K2NaBP2 (C2/m): calculated and measured properties

Volume: calculated: DFT-PBEsol 26.32 Å³/atom; DFT (LDA) 24.97 Å³/atom; AM05 27.23 Å³/atom; HSE06+D3 25.26 Å³/atom; MACE-MPA-0 (machine-learned potential) 26.8 Å³/atom; DFT-HSE06 27.31 Å³/atom; DFT-r2SCAN 27.1 Å³/atom; SOGGA 26.24 Å³/atom; r2SCAN+rVV10 26.56 Å³/atom; DFT-PBE 27.65 Å³/atom | lab: 27.16 Å³/atom (diffraction)